Calculated properties

| formula | symmetry | case | theory | remark | result | measured |
|---|---|---|---|---|---|---|
| Li5TaO5 | C2/m | - | GGA-PBEsol | doubtful: it includes the strain energy of another functional's geometry | E_form -2.3 eV/atom | - |
| MgAl | R-3m | - | PET-OMat-S (machine-learned potential) | - | atomic volume 19 A^3/atom | - |
| cubic strontium fluoride | Fm-3m | (001) in-plane biaxial strain of +1% | PBE+D3(BJ) | - | reciprocal of the direction-averaged inverse hole effective mass 2.255 m0; strain energy Es 0.942 meV per atom; mean in-plane stress σ∥ (positive = tensile) 1.279 GPa | - |
| HfMoCN | P3m1 | - | PET-OMat-S (machine-learned potential) | - | second-order elastic constant C44 137.8 GPa; Poisson's ratio (Voigt–Reuss–Hill average) 0.243; longitudinal wave speed cL in a polycrystal 6.863 km s⁻¹; transverse sound velocity vt of the polycrystalline aggregate 4.000 km s⁻¹; Debye temperature from elastic constants 590.2 K | - |
| PbZnSe2 | P-6m2 | - | r2SCAN+rVV10 | - | atomic volume 31 A^3/atom | - |
| GaAlN2 | P3m1 | at 5 GPa | HSE06@PBE | - | calculated bandgap energy 4.3 eV | - |
| ScGa3O6 | R3 | +1.5% uniaxial strain along [11-20] | GGA-PBE | - | calculated bandgap energy 3.0 eV | - |
| Au2Ga2S3Se | Pm | - | PBE+D3(BJ) | doubtful: it includes the strain energy of another functional's geometry | E_form -0.3 eV/atom | - |
| HfMo2N3 | P-3m1 | - | r²SCAN | - | DOS within ~0.4 eV of EF 0.342 states/eV per atom | - |
| TaW2CN2 | Amm2 | - | r²SCAN | - | DOS within ~0.2 eV of EF 0.340 states/eV per atom | - |
| GeSi9 | R3m | (0001) in-plane biaxial strain of -2.25% | GFN1-xTB (tight binding) | - | calculated bandgap energy 0.3 eV | - |
| BiPd | P63/mmc | - | PW91 | - | DOS within ~0.2 eV of EF 0.489 states/eV per atom; Fermi-surface average of vF 8.570 10⁵ m/s | - |
| lithium tetrabromogallate (LiGaBr4) | - | sheet | GGA-PBE | - | reciprocal of the direction-averaged inverse hole effective mass 0.907 m0 | - |
| PbGeO2 | P4/nmm | - | LDA | - | atomic volume 16 A^3/atom | - |
| WMo3Te8 | Imm2 | (010) in-plane biaxial strain of +3% | rev-vdW-DF2 | - | unit-cell edge length a 3.641 Å; lattice constant b 27.71 Å; c-axis lattice parameter 6.307 Å; crystallographic density Dx 7.790 g/cm³; mean nearest-neighbor separation 2.753 Å; d_min(Mo–first shell) 2.753 Å | - |
| ScGaN2 | C2/m | +2% biaxial strain in the (001) plane | LDA | - | atomic volume 10 A^3/atom | - |
| As2SeS2 | - | sheet | r²SCAN | - | CBM depth below vacuum 3.7 eV | - |
| β-tridymite silica | - | under uniaxial strain of -1.2% in the [11-20] direction | PET-OMAD-S (machine-learned potential) | - | atomic volume 17 A^3/atom | unstrained SiO2 (P63/mmc): volume = 15.23 Å³/atom (diffraction) |
| zinc telluride (ZnTe) | P6422 | (0001) in-plane biaxial strain of +2.25% | MACE-MPA-0 (machine-learned potential) | without LO-TO splitting | ω_max(Γ) 175 cm⁻¹ | unstrained ZnTe (zinc blende, F-43m): highest zone-centre phonon = 177 cm⁻¹ (single crystal, 300 K, off-resonance Raman) |
| La2ScAlO6 | I4/m | (001) in-plane biaxial strain of +3% | PW91 | - | average electron effective mass 0.86 m0 | - |
| InAgO | C2/c | - | RPBE | - | DOS within ~0.4 eV of EF 0.244 states/eV per atom | - |
| NbWS4 | Cm | - | r2SCAN+D3(BJ) | - | E_form -1.1 eV/atom | - |
| CdZn4S5 | I-4m2 | (110) in-plane biaxial strain of +3% | GGA-PBE | - | out-of-plane strain normal to (110) -3.745 % | - |
| Li3Al2 | R-3m | +1.2% biaxial strain in the (11-20) plane | r²SCAN | - | unit-cell edge length a 4.478 Å; c-axis lattice parameter 14.29 Å; crystallographic density Dx 1.511 g/cm³; mean nearest-neighbor separation 2.729 Å; d_min(Al–first shell) 2.702 Å; longest Al–neighbour distance in the first coordination sphere 3.253 Å | unstrained Li3Al2 (R-3m): a = 4.508, c = 14.259 Å |
| Li2SbNbO6 | P4/mmm | - | MACE-MPA-0 (machine-learned potential) | - | atomic volume 12 A^3/atom | - |
| ZrOS | P213 | +0.75% uniaxial strain along [111] | PET-MAD-S 1.6 (machine-learned potential) | - | strain energy Es 0.394 meV per atom; longitudinal stress in uniaxial tension (+) or compression (−) 1.124 GPa | - |
| NaLiSe2 | P-6m2 | - | HSEsol | doubtful: it includes the strain energy of another functional's geometry | energy relative to the P63/mmc ordering -9.830 meV per atom | - |
| Mo2SeTe3 | - | sheet, both in-plane lattice constants changed by +3% | rSCAN | doubtful | work function φ 4.7 eV | - |
| Sn8S2Se5Te | Pm | - | rev-vdW-DF2 | - | E_form -0.5 eV/atom | - |
| Ga4NPAs2 | I-4 | (001) in-plane biaxial strain of +1% | PET-OMAD-S (machine-learned potential) | - | atomic volume 19 A^3/atom | - |
| Bi4SSe3Te2 | - | sheet | GGA-PBE | - | unit-cell edge length a 4.237 Å; lattice constant b 7.338 Å; mean nearest-neighbor separation 2.946 Å; vertical distance between the top and bottom atoms 7.270 Å | - |
| B2 RuAl | Pm-3m | - | WC+SOC | - | DOS within ~0.2 eV of EF 0.795 states/eV per atom; Fermi-surface average of vF 5.438 10⁵ m/s | - |